Ce4Se3O4 (Amm2): theory against experiment

Band gap: calculated: PBEsol 0.00 eV | lab: 1.69 eV (optical gap, diffuse reflectance)
Density: calculated: PBEsol 7.093 g/cm³ | lab: 6.42 g/cm³ (X-ray density); 6.29 g/cm³ (directly measured density)
Volume: calculated: PBEsol 18.33 Å³/atom; MACE-MPA-0 (machine-learned potential) 19.35 Å³/atom | lab: 20.32 Å³/atom (293 K, diffraction)